Crystal  Space group  System  Theory  Remark  Result  expt.
TiNiSi  F-43m  -  RPBE  -  mean electron mass 0.88 m_e  -
trigonal CrMoN₂  P3m1  2/2 superlattice  DFT-r2SCAN  -  density of states within about 0.4 eV of the Fermi level 0.508 states/eV per atom  -
tetragonal Ru₂Co₂Zn₂SiGe  P4̄m2  1/1 superlattice  DFT-PBEsol  -  density 9.500 g/cm³; mean distance to the nearest neighbour 2.493 Å; lattice constant a 4.083 Å; lattice constant c 5.782 Å; mean distance from Ge to its 8 nearest neighbours 2.518 Å; mean distance from Si to its 8 nearest neighbours 2.485 Å  -
orthorhombic Ni₂GeSi  Pmn2₁  -  DFT-PBE  -  volume 13 Å³/atom  -
ScInGaN3  Cm  -  DFT-PBEsol  doubtful: it includes the strain energy of another functional's geometry  energy of formation -0.8 eV/atom  -
trigonal ZrTiSe₄  P3̄m1  1/1 superlattice  revPBE  -  density of states within about 0.4 eV of the Fermi level 0.262 states/eV per atom  -
tetragonal Pb₂GeSn  P4̄m2  -  revTPSS  -  energy of formation 0.3 eV/atom  -
TiCo2Al  P4/mmm  -  DFT-r2SCAN  -  calculated band gap 0.0 eV  -
BiSbSeTe₂  -  2D sheet, bilayer, one layer rotated by 180°, Te directly above Bi  HSE06@PBE  -  calculated band gap 0.7 eV  -
2H-WSe2  P63/mmc  -  HSE06@PBE  -  calculated band gap 1.3 eV  band gap = 1.2 eV (2H, bulk, indirect)
hexagonal WMoSe₂S₂  P6̄m2  2/2 superlattice  DFT (LDA)  -  mean electron mass 0.64 m_e  -
orthorhombic Pd₂PbGe  Pmn2₁  -  PET-OMat-S (machine-learned potential)  -  volume 19 Å³/atom  -
InGaTe₂  -  2D sheet, two stacked monolayers, same orientation, tellurium over hollow sites  PBE+D4  doubtful  ionization energy 4.8 eV  -
monoclinic TaNbW₂C₂N₂  Pm  2/2 superlattice  PET-OMAD-S (machine-learned potential)  -  energy of formation -0.8 eV/atom  -
CsCl-type LiAg  -  -  DFT-r2SCAN  -  volume 16 Å³/atom  volume = 15.90 Å³/atom (diffraction)
trigonal Pb₄MnFeSe₄Te₂  P3m1  2/2 superlattice  DFT-PBEsol  -  density 8.039 g/cm³; mean distance to the nearest neighbour 2.878 Å; lattice constant a 4.154 Å; lattice constant c 41.76 Å; mean distance from Mn to its 6 nearest neighbours 2.799 Å; mean distance from Fe to its 6 nearest neighbours 2.743 Å  -
orthorhombic WSiGe  Cmme  2/2 superlattice  DFT (LDA)  -  volume 14 Å³/atom  -
trigonal FeCo₂Ni  P3m1  -  DFT-PBEsol  -  volume 11 Å³/atom  -
trigonal PtIrCo  P3m1  -  SevenNet-l3i5 (machine-learned potential)  not the ground state  energy of formation 0.0 eV/atom  -
chalcopyrite CuGaS₂  -  -  DFT-PBE  -  density 4.274 g/cm³; mean distance to the nearest neighbour 2.315 Å; lattice constant a 5.370 Å; lattice constant c 10.64 Å; mean distance from S to its 4 nearest neighbours 2.318 Å  density = 4.35 g/cm³ (chalcopyrite), a = 5.347, c = 10.474 Å (chalcopyrite, 298 K)
Al2B2N2AsP  P3m1  3 + 3 superlattice  DFT-PBEsol  doubtful: the gap is so narrow that the bands may be inverted  mean electron mass 0.28 m_e  -
tetragonal TaNbS₂F₄  P4/mmm  1/1 superlattice  PET-MAD-S 1.6 (machine-learned potential)  -  bulk modulus 108 GPa  -
orthorhombic In₄AsPSb₂  P222₁  2/2 superlattice  PET-MAD-S 1.6 (machine-learned potential)  -  bulk modulus 51 GPa  -
cubic AlN  F4̄3m  -  DFT-PBE  doubtful  hole mass (harmonic mean over directions) 0.652 m_e  -
monoclinic YScAlN₃  P2/c  2/2 superlattice  PET-OMAD-S (machine-learned potential)  -  energy of formation -1.6 eV/atom  -
MoTe₂  -  2D sheet, bilayer, 180° twist, Te above a hollow site  r2SCAN+rVV10  -  lattice constant a 3.546 Å; mean distance to the nearest neighbour 2.724 Å; height between the outermost atoms 10.90 Å  -
monoclinic CoNiGeSi  Pm  1/1 superlattice  PET-OMat-S (machine-learned potential)  -  volume 13 Å³/atom  -
CdHg2STe2  P3m1  -  PET-MAD-S 1.6 (machine-learned potential)  -  volume 32 Å³/atom  -
Ga2SeS  -  sheet  PBEsol+D3  doubtful  ionization energy 5.9 eV  -
InSe  -  2D sheet, two stacked monolayers, same orientation, selenium over hollow sites  DFT-HSE06  -  electron affinity 4.3 eV  -
GeSe2  -  sheet, two layers, parallel, Se over a deeper Se  DFT-PBE  -  density of states within about 0.2 eV of the Fermi level 0.257 states/eV per atom  -
CsVBr3  P63/mmc  -  DFT-PBEsol  not the ground state  calculated band gap 0.2 eV  -